Computed values

According to PET-OMat-S (machine-learned potential), orthorhombic AuCoSi₂ (Pmn2₁) has a formation energy per atom of -0.1 eV per atom.

At the optB88-vdW level, monoclinic ordered W₀.₅Mo₀.₅Ge₀.₅Si₁.₅ (Cm) (remark: doubtful: it includes the strain energy of another functional's geometry) shows a formation energy per atom of -0.1 eV per atom.

At the PET-OMat-S+D3(BJ) (machine-learned potential) level, monoclinic ordered Ge₁.₅Sn₀.₅SiN₄ (Pm) shows a formation energy per atom of -0.4 eV per atom.

At the PBE+D3(BJ) level, trigonal Al₂InP₃ (P3m1) (remark: doubtful: it includes the strain energy of another functional's geometry) shows a formation energy per atom of -0.4 eV per atom.

According to PET-OMat-S (machine-learned potential), orthorhombic AuCuSn₂ (Imm2) has a formation energy per atom of -0.1 eV per atom.

According to LAK, orthorhombic As₃CdHg₃Rb (Pmm2) (remark: doubtful: it includes the strain energy of another functional's geometry) has a formation energy per atom of 0.1 eV per atom.

According to LDA, triclinic Cl₃F₅I₃Sb (P1) (remark: doubtful: it includes the strain energy of another functional's geometry) has a formation energy per atom of -1.4 eV per atom.

At the r²SCAN level, BSbO4 (I-4) shows a formation energy per atom of -1.8 eV per atom.

Experimentally, FeSb2 (Pnnm) has a formation enthalpy of -15.1 kJ/mol (298 K). According to LDA, orthorhombic iron diantimonide (Pnnm) (remark: doubtful: it includes the strain energy of another functional's geometry) has a formation energy per atom of -0.2 eV per atom.

At the optB88-vdW level, monoclinic ordered PdTe₀.₅S₁.₅ (P2₁) (remark: doubtful: it includes the strain energy of another functional's geometry) shows a formation energy per atom of -0.3 eV per atom.

According to PET-OMat-S (machine-learned potential), hexagonal AlNiY (P-62m) has a formation energy per atom of -0.6 eV per atom.

According to GGA-PBEsol, HfTiS4 (Pc) (remark: doubtful: it includes the strain energy of another functional's geometry) has a formation energy per atom of -1.4 eV per atom.

According to LDA, an atomically thin sheet of rhombohedral Bi₂SSeTe (R3m) (1 layer thick) has a formation energy per atom of -0.3 eV per atom.

When GeO2 (P3121) is measured, the formation enthalpy is -550 kJ/mol (298 K, thermochemical tables). At the MACE-MPA-0 (machine-learned potential) level, alpha-quartz germanium(IV) oxide (P3₁21) shows a formation energy per atom of -1.8 eV per atom.

According to GGA-PBEsol, monoclinic AsGa₄In₂Sb₅ (Pm) has a formation energy per atom of -0.1 eV per atom.

At the GGA-PBEsol level, rhombohedral ordered CdS₀.₈Se₀.₂ (R3m) shows a formation energy per atom of -0.6 eV per atom.

At the r²SCAN level, HfTe2 (P-3m1) (remark: doubtful: it includes the strain energy of another functional's geometry) shows a formation energy per atom of -1.0 eV per atom.

According to GGA-PBE, monoclinic CdHg₂Se₆Zn₃ (Cm) has a formation energy per atom of -0.5 eV per atom.

According to PBE+D3, orthorhombic ordered Ge₀.₅Si₀.₅O₂ (Cmmm) (remark: doubtful: it includes the strain energy of another functional's geometry) has a formation energy per atom of -2.2 eV per atom.

According to LDA, monoclinic SnTe₈Ti₂Zr (P2/m) (remark: doubtful: it includes the strain energy of another functional's geometry) has a formation energy per atom of -0.6 eV per atom.

In experiments on MgSiO3 (Pbca), the formation enthalpy is -1546 kJ/mol (298.15 K, critical evaluation of calorimetric and phase-equilibrium data). According to GGA-PBE, high-temperature clinoenstatite (MgSiO3) (C2/c) (remark: doubtful: it includes the strain energy of another functional's geometry) has a formation energy per atom of -2.8 eV per atom.

At the MACE-MPA-0 (machine-learned potential) level, MgHgSi2O6 (R3) shows a formation energy per atom of -2.3 eV per atom.

According to PET-OMat-S (machine-learned potential), Sc2AlN3 (Cmc21) has a formation energy per atom of -1.6 eV per atom.

According to LDA, monoclinic ordered Cs₂Sn₀.₅Ge₀.₅I₀.₅Cl₅.₅ (Cm) (remark: doubtful: it includes the strain energy of another functional's geometry) has a formation energy per atom of -1.6 eV per atom.

At the GGA-PBE level, orthorhombic C₅HfMo₂Nb₂ (Imm2) shows a formation energy per atom of -0.4 eV per atom.

According to PBE+D3(BJ), an atomically thin sheet of monoclinic Mo₃SSe₅ (Cm) (1 layer thick) has a formation energy per atom of -0.6 eV per atom.

At the PW91 level, monoclinic As₄NiPt (P2₁/c) shows a formation energy per atom of -0.4 eV per atom.

According to GGA-PBEsol, orthorhombic CuLa₄O₈Pt (Cmmm) has a formation energy per atom of -2.7 eV per atom.

At the AM05 level, cubic CuLiS₈Ti₄ (F-43m) shows a formation energy per atom of -1.4 eV per atom.

According to revTPSS, Cs2PdHgI5Cl (Fmm2) (remark: doubtful: it includes the strain energy of another functional's geometry) has a formation energy per atom of -0.9 eV per atom.

According to PBE+D3(BJ), an atomically thin sheet of monoclinic aluminium trichloride (C2/m) (1 layer thick) has a formation energy per atom of -1.6 eV per atom.

According to GGA-PBEsol, phosgenite-type Br₂CO₃Pb₂ has a formation energy per atom of -1.3 eV per atom.